At the r2SCAN level, Pb<sub>2</sub>ZrTiO<sub>6</sub> [P4mm] shows a volume of 13.8 Å³ per atom.

At the PBEsol level, GeSi<sub>2</sub>N<sub>4</sub> [Imma] (-0.8% biaxial strain in the (001) plane) shows a volume of 8.8 Å³ per atom.

At the r2SCAN level, MnPtO<sub>3</sub> [R3c] shows a magnetic moment of 0.00 μB per atom.

According to GFN1-xTB (tight binding), a free-standing 2D crystal of ordered W<sub>0.5</sub>Mo<sub>0.5</sub>S<sub>2</sub> (-1% uniaxial strain in its plane, at right angles to a shortest lattice vector) has an energy relative to the unstrained cell of 0.910 meV/atom and a uniaxial stress, positive in tension of -0.978 N/m.

In the lab, CdS (P63mc) shows a band gap of 2.41 eV (wurtzite, direct). According to mBJ, greenockite (CdS) has a computed smallest direct gap of 2.756 eV.

In the lab, InN (F-43m) shows a highest zone-centre phonon of 457 cm⁻¹ (film, Raman scattering). At the PET-OMat-S (machine-learned potential) level, InN (remark: without LO-TO splitting) shows a highest zone-center phonon of 537 cm⁻¹.

At the r2SCAN level, B1 LaTe shows a density of states within about 0.2 eV of the Fermi level of 0.684 states/eV per atom and a mean Fermi velocity of 6.595 10⁵ m/s.

At the r2SCAN level, TiMoN2 [P-3m1] shows a magnetic moment of 0.11 μB per atom.

At the revPBE+D3(BJ) level, Li<sub>2</sub>PNO<sub>2</sub> [Cmc2<sub>1</sub>] (+3% biaxial strain in the (010) plane) shows a volume of 9.8 Å³ per atom.

According to PBE+D3(BJ), ordered WS<sub>1.5</sub>Se<sub>0.5</sub> [P3m1] (remark: without LO-TO splitting) has a highest zone-center phonon of 432 cm⁻¹.

As measured, SrTaNO2 (alloy, I4/mcm) has a band gap of 2.11 eV. According to AM05, SrTaNO<sub>2</sub> [C2/m] has a computed smallest direct gap of 1.129 eV.

At the PBEsol level, L21 Rh<sub>2</sub>CuSn (+1.2% biaxial strain in the (001) plane) (remark: without LO-TO splitting) shows a highest zone-center phonon of 210 cm⁻¹.

At the r2SCAN level, GaGeSbTe<sub>4</sub> [I-4m2] shows a density of states within about 0.2 eV of the Fermi level of 0.434 states/eV per atom.

At the PBE level, MnFeNi [Cm] (+1.5% uniaxial strain along [010]) shows a magnetic moment of 0.00 μB per atom.

At the GW (G0W0@PBE) level, TiSi2O6 [C2] shows a computed band gap of 7.22 eV.

According to PBE, Al<sub>4</sub>AsPSb<sub>2</sub> [Pm] (at 3 GPa) has a longest distance from As to its first shell of neighbours of 2.475 Å and a change in volume of -4.446 %.